trigonal AlInN3Sc [P3m1] was studied in PW91, where its electron band mass equals 0.52 m_e.
Within PBE+D3(BJ), monoclinic GaIn3Se3Te [Cm] is found to have an electron band mass of 0.06 m_e.
Within PBE+D3(BJ), monoclinic ordered Sb2Se1.25S1.75 [Pm] is found to have an electron band mass of 0.35 m_e.
Within DFT (PBE), triclinic Al3GaIn2N6 [P1] is found to have an electron band mass of 0.22 m_e.
tetragonal O8Si2TaY [I-4] was studied in DFT (PBEsol) (remark: doubtful), where its electron band mass equals 4.15 m_e.
β-GaS [P6_3/mmc] was studied in DFT-LDA, where its electron band mass equals 0.59 m_e.
Within rSCAN, an atomically thin sheet of MoSeTe is found to have an electron band mass of 0.57 m_e.
orthorhombic LaNbPb2S6 [Pmm2] was studied in DFT (PBE) (remark: doubtful: the gap is so narrow that the bands may be inverted), where its electron band mass equals 0.38 m_e.
Within DFT (PBE), LaYTa2O8 [P1] is found to have an electron band mass of 1.26 m_e.
An atomically thin sheet of monoclinic ordered MoSe1.25S0.75 [Cm] (layer number N = 1) was studied in r2SCAN+D3(BJ), where its electron band mass equals 0.49 m_e.
rhombohedral ordered InTe0.5Se0.5 [R3m] was studied in PBEsol+D3(BJ) (remark: doubtful: the gap is so narrow that the bands may be inverted), where its electron band mass equals 0.07 m_e.
Within r2SCAN meta-GGA, trigonal C6GePb3Si2 [P31m] is found to have an electron band mass of 0.13 m_e.
triclinic Nb5O15Ta [P1] was studied in r2SCAN+D3(BJ)-ATM (remark: doubtful), where its electron band mass equals 2.11 m_e.
Within DFT (PBE), an atomically thin sheet of S3Sb2 is found to have an electron band mass of 0.21 m_e.
tetragonal Ba2O6SnZr [P4/mmm] was studied in DFT-LDA, where its electron band mass equals 0.40 m_e.
An atomically thin sheet of monoclinic HfSSe [C2/m] (3L) was studied in DFT-LDA, where its electron band mass equals 0.39 m_e.
Within DFT-LDA, monoclinic S8Sn3Zr [C2/m] (remark: doubtful: the gap is so narrow that the bands may be inverted) is found to have an electron band mass of 0.48 m_e.
Li4Zn3CdP4 [P-43m] was studied in DFT (PBE), where its electron band mass equals 0.14 m_e.
Within DFT (PBEsol), TlGaSeS [Fmmm] is found to have an electron band mass of 0.32 m_e.
Within AM05, CdZnGe2O6 [R3] is found to have an electron band mass of 0.22 m_e.
Cd6TeSSe4 [Cm] was studied in r2SCAN meta-GGA, where its electron band mass equals 0.10 m_e.
rhombohedral Cd2GeO6Si [R3] was studied in PBE+D3(BJ), where its electron band mass equals 0.22 m_e.
HfGeSi2O8 [I-4m2] was studied in r2SCAN meta-GGA, where its electron band mass equals 0.41 m_e.
orthorhombic Ag2Cl4LiNa [Pmm2] was studied in r2SCAN meta-GGA, where its electron band mass equals 0.40 m_e.
monoclinic Na2NbO6Ta [C2] was studied in DFT (PBE) (remark: doubtful), where its electron band mass equals 2.50 m_e.
Within DFT (PBE), Be2Al3GaO8 [Pm] is found to have an electron band mass of 0.44 m_e.
Within DFT (PBEsol), orthorhombic Ge2Si3Sn [Imm2] (remark: doubtful: the gap is so narrow that the bands may be inverted) is found to have an electron band mass of 0.26 m_e.
Within DFT-LDA, hexagonal BiClTe [P6_3mc] is found to have an electron band mass of 0.17 m_e. As measured, BiClTe (P63mc) has an electron mass of 0.191 m_e (doped, in the basal plane, Shubnikov-de Haas oscillations).
Cd3Ga2SnO8 [Cm] was studied in revTPSS, where its electron band mass equals 0.13 m_e.
trigonal Li2Na2S3Se [P3m1] was studied in revPBE, where its electron band mass equals 0.45 m_e.
In8Al3GaP12 [P1] was studied in DFT (PBEsol), where its electron band mass equals 0.10 m_e.
Within DFT (PBEsol), monoclinic AlGaN3Y [Cc] is found to have an electron band mass of 0.63 m_e.